DFT results

When a 2D sheet of antimony telluride (Sb2Te3) is calculated with HSE06@PBE, the calculated electronic band gap is 1.0 eV.

When rhombohedral ScZnInO4 (R3m) is calculated with r2SCAN meta-GGA, the calculated electronic band gap is 2.4 eV.

When RbPb2I5 (I4/mcm) (at 6 GPa) is calculated with PBE0@PBE, the calculated electronic band gap is 2.8 eV.

We ran DFT (PBE) on a sheet of W3S5Se and found that its calculated electronic band gap is 1.8 eV.

When orthorhombic MgZn3O4 (Pmm2) (under uniaxial strain of +1.6% in the [100] direction) is calculated with LDA (VWN), the calculated electronic band gap is 1.2 eV. When MgZn3O4 (alloy, P63mc) is measured, the band gap is 3.83 eV (film, optical absorption).

We ran r2SCAN meta-GGA on trigonal ZrSiC2 (P3m1) (biaxially strained by +0.8% in the (0001) plane) and found that its calculated electronic band gap is 1.2 eV.

When tetragonal BiSi2NbO8 (I-4m2) (under uniaxial strain of +2.25% in the [001] direction) is calculated with HSE06 hybrid DFT, the calculated electronic band gap is 1.9 eV.

We ran BLYP on tetragonal barium indium niobate (Ba2InNbO6) (P4/mmm) (under an applied pressure of 6 GPa) (remark: doubtful: the gap is so narrow that the bands may be crossed or inverted) and found that its calculated electronic band gap is 0.1 eV.

We ran HSE06@PBE on tetragonal SnSi4Ge5 (I-4) (under uniaxial strain of -1% in the [100] direction) and found that its calculated electronic band gap is 0.9 eV.

When fluorite-type cobalt disilicide (Fm-3m) (biaxially strained by -0.75% in the (110) plane) is calculated with vdW-DF2, the calculated electronic band gap is 0.0 eV.

When Ti2Nb2Co5Ni (P4/mmm) (+1.5% uniaxial strain along [110], other dimensions held) is calculated with DFT (PBE), the calculated electronic band gap is 0.0 eV.

When PbZrO2I2 (P4mm) is calculated with DFT (PBE), the calculated electronic band gap is 1.0 eV.